Formula & Space group & System & Functional & Remark & Average volume per atom [Å^3/atom] & measured \\
\hline
VMoN2 & P-6m2, #187 & - & optB88-vdW & - & 9 & - \\
HfTiCN & R3m, #160 & - & PBEsol & - & 11 & - \\
Ta2NbN3 & Cm, #8 & (001) in-plane biaxial strain of -1.6% & LDA & - & 10 & - \\
tetragonal ZrH2 & - & - & PBE & - & 9 & volume = 9.25 Å³/atom (diffraction) \\
anatase TiO2 & - & P = 12 GPa & PET-OMAD-S (machine-learned potential) & - & 11 & TiO2 (I41/amd) at ambient pressure: volume = 12.01 Å³/atom (diffraction) \\
ZrTi3Si4 & Pm & - & PET-OMAD-S (machine-learned potential) & - & 15 & - \\
GaIn3As2Sb2 & P3m1, #156 & - & SevenNet-0 (machine-learned potential) & - & 31 & - \\
YLuTa2O8 & P2 & at 3 GPa & PBEsol & - & 12 & - \\
HfV3Nb2N6 & P3m1, #156 & - & MACE-MPA-0 (machine-learned potential) & - & 10 & - \\
MnHg2S3 & I-4m2, #119 & (100) in-plane biaxial strain of +0.5% & PBEsol & - & 23 & - \\
InGaN2 & P3m1 & +2% biaxial strain in the (0001) plane & GFN1-xTB (tight binding) & - & 15 & - \\
InGa2AlS6 & R3 & - & PBEsol & - & 19 & - \\
Ti5V3Si8 & Cmmm, #65 & - & r²SCAN & - & 14 & - \\
MgGeSi2As4 & I-4, #82 & - & PBEsol & - & 23 & - \\
hcp Mg & P63/mmc & +1.5% uniaxial strain along [11-20] & PBEsol & - & 22 & unstrained Mg (P63/mmc): volume = 23.24 Å³/atom (diffraction) \\
InGa2AlSb4 & Pmm2, #25 & (001) in-plane biaxial strain of -1.6% & LDA & - & 29 & - \\
GeSi7 & Amm2 & - & GFN1-xTB (tight binding) & - & 22 & - \\
rock-salt CrN & - & - & LDA & not the ground state & 8 & volume = 8.92 Å³/atom (diffraction) \\
ZrWS4 & P-6m2 & - & GFN1-xTB (tight binding) & doubtful: it relaxed to a cell whose proportions differ from the given one's by over 8% & 19 & - \\
Au6InSn & P4/mmm, #123 & - & PBE & doubtful & 19 & - \\
Ga4PAsSb2 & Pm, #6 & - & PBE & - & 26 & - \\
TaNb3P4 & Cc & Cc order with 38% unlike pairs & PET-OMAD-S+D3(BJ) (machine-learned potential) & - & 15 & - \\
CsY2CAs & P4mm, #99 & - & PET-MAD-S 1.6 (machine-learned potential) & - & 35 & - \\
AgCu4As3S4 & Pm, #6 & P = 8 GPa & PBE & - & 17 & - \\
La2Y2Lu2O9 & P3m1, #156 & uniaxial strain ε = +1.2% along [0001] & PBE & - & 15 & - \\
Be2BiI & P3m1, #156 & - & PBE+D3(BJ) & - & 25 & - \\
Ta2WCo9 & R3m, #160 & - & EAM (force field) & - & 12 & - \\
α-quartz SiO2 & P3221 & - & LDA & - & 12 & volume = 12.58 Å³/atom (298 K, diffraction) \\
Ba2FeMoO6 & P4/mmm, #123 & - & MACE-MPA-0 (machine-learned potential) & - & 14 & Ba2FeMoO6 (Fm-3m): volume = 13.13 Å³/atom (diffraction) \\
Al2PAs & P3m1 & +1.5% biaxial strain in the (0001) plane & GFN1-xTB (tight binding) & - & 22 & - \\
SnGe3 & P-4m2, #115 & (100) in-plane biaxial strain of +2% & PBE & - & 28 & - \\
CaCu5-type LaCo5 & - & P = 6 GPa & MACE-MPA-0 (machine-learned potential) & - & 14 & LaCo5 (P6/mmm) at ambient pressure: volume = 14.96 Å³/atom (diffraction) \\